DFT results

Calculations on HfZr3O8 (Cmmm) with HSE06 yield a theoretical minimum direct band gap of 5.361 eV.
With GGA-PBE, we obtain for an atomically thin sheet of BiSb₃Se₃Te₃ a theoretical minimum direct band gap of 0.933 eV.
With GGA-PBE, we obtain for Ga₅AlAs₆ (No. 21) a theoretical minimum direct band gap of 0.412 eV.
With optB88-vdW, we obtain for Li₂HfWO₆ (No. 146) a theoretical minimum direct band gap of 3.133 eV.
With HSE06@PBE, we obtain for AgTlTe (No. 62) (+1.6% biaxial strain in the (001) plane) a theoretical minimum direct band gap of 1.216 eV.
With GGA-PBE, we obtain for BiGaO3 (R3c) a theoretical minimum direct band gap of 3.237 eV.
With r²SCAN, we obtain for B1 MgS (+3% biaxial strain in the (001) plane) a theoretical minimum direct band gap of 4.045 eV.
Calculations on B2 CsCl (+1% biaxial strain in the (111) plane) with revPBE+D3 yield a theoretical minimum direct band gap of 5.113 eV. In experiments on unstrained CsCl (Pm-3m), the band gap is 8.3 eV.
Calculations on BiInO₂S (No. 107) with LDA yield a theoretical minimum direct band gap of 0.969 eV.
With HSE06@PBE, we obtain for InAl₃N₄ (No. 12) a theoretical minimum direct band gap of 3.049 eV.
With mBJ, we obtain for TiSi₂O₆ (No. 5) a theoretical minimum direct band gap of 4.966 eV.
With HSE03, we obtain for InGa₃TeSe₃ (No. 156) a theoretical minimum direct band gap of 0.811 eV.
Calculations on Hf₂SSe₃ (No. 164) with HSE06@PBE yield a theoretical minimum direct band gap of 2.134 eV. When Hf2SSe3 (alloy, P-3m1) is measured, the band gap is 1.35 eV (300 K, optical absorption edge).
With GGA-PBE, we obtain for BaSeTe (No. 9) a theoretical minimum direct band gap of 0.524 eV.
Calculations on Ga₂BAs₃ (No. 156) (+1.2% biaxial strain in the (10-10) plane) with GGA-PBE (remark: doubtful: the gap is so narrow that the bands may be crossed or inverted) yield a theoretical minimum direct band gap of 0.086 eV.
Calculations on Sc₂GaAlO₆ (No. 8) (at 5 GPa) with PBE0 yield a theoretical minimum direct band gap of 6.392 eV.